{"compound": "YInZnS₃", "space_group": "Cmcm, orthorhombic", "system": "neutral Zn antisite on the In site, 36-atom cell, from the pure elements", "method": "PBEsol", "remark": "doubtful: the cell's symmetry or starting geometry may have kept it from a lower structure", "formation energy [eV]": 1.57}
{"compound": "PbTe", "system": "(11-20) film, about 11 Å thick, with Hg for the outermost Pb", "method": "r2SCAN", "electron affinity [eV]": 4.38}
{"compound": "Lu₂Cu₂Co₂As₃P", "space_group": "C2, monoclinic", "method": "SevenNet-l3i5 (machine-learned potential)", "highest zone-centre vibration of the computed cell [cm⁻¹]": 340.8}
{"compound": "Rh₂Co₃Ni(11-20)", "space_group": "P3m1, trigonal", "system": "7.7 Å film", "method": "rev-vdW-DF2", "density of states within about 0.2 eV of the Fermi level [states/eV per atom]": 1.510, "spin polarisation near the Fermi level [%]": -35.44, "largest spin moment on one atom [μB]": 1.910}
{"compound": "ZrSe₂", "space_group": "R-3m, rhombohedral", "system": "two-dimensional (2D) nanosheet, 3 layers", "method": "HSE06+D3", "calculated smallest direct gap [eV]": 1.858, "hole mass (harmonic mean over directions) [m_e]": 0.198, "lab value": "bulk ZrSe2 (P-3m1): smallest direct gap = 1.61 eV"}
{"compound": "Hf₂Mn₃Ga(10-10)", "space_group": "P6₃/mmc, hexagonal", "system": "8.5 Å film", "method": "HSE06", "magnetic moment [μB per atom]": 1.69}
{"compound": "Cu₂AlTeSe₂(100)", "space_group": "Cmc2₁, orthorhombic", "system": "17.7 Å film", "method": "r²SCAN+D3(BJ)", "work function [eV]": 5.57}
{"compound": "NaH₃O₂", "space_group": "Pbca, orthorhombic", "method": "HSE06+D3", "calculated band gap [eV]": 6.28}
{"compound": "HfTaNbC₃", "space_group": "P4mm, tetragonal", "system": "W incorporated on the Ta sublattice (site 2 of 2), 1 in 8", "method": "SCAN+rVV10", "density of states within about 0.4 eV of the Fermi level [states/eV per atom]": 0.285}
{"compound": "Nb₂V₃Ru", "space_group": "Cmmm, orthorhombic", "method": "LAK", "remark": "doubtful: it includes the strain energy of another functional's geometry", "energy of mixing from Nb5Ru and V5Ru in the Cmmm structure [meV/atom]": 65.74}
{"compound": "Mg₄IrRhSn₂", "space_group": "P-6m2, hexagonal", "system": "neutral Sn vacancy (next to 3 Rh), 32-atom cell", "method": "PBEsol", "density of states within about 0.4 eV of the Fermi level [states/eV per atom]": 0.443}
{"compound": "SrMg₃Cu(001)", "space_group": "P2₁/m, monoclinic", "system": "13.7 Å film", "method": "MACE-MPA-0 (machine-learned potential)", "surface energy [J/m²]": 0.54}
{"compound": "Sc₂Au₃Ag", "system": "(110) surface slab, about 12 Å thick, with Cu for the outermost Ag", "method": "HSE06", "calculated band gap [eV]": 0.00}
{"compound": "MgSnSi₂O₆", "space_group": "R3, rhombohedral", "system": "two-dimensional (2D) nanosheet, 1 layer", "method": "rev-vdW-DF2", "electron effective mass [electron masses]": 1.03}
{"compound": "Co₃NiSi₂", "space_group": "Pmn2₁, orthorhombic", "system": "neutral Ni antisite on the Si site (next to 8 Co and 2 Ni), 24-atom cell, from the pure elements", "method": "PBEsol", "formation energy [eV]": 2.44}
{"compound": "Ti2Rh6B", "space_group": "Fm-3m", "system": "(111) surface, 13.5 Å film", "method": "HSE06", "remark": "doubtful: it includes the strain energy of another functional's geometry", "surface energy [J/m²]": 2.51}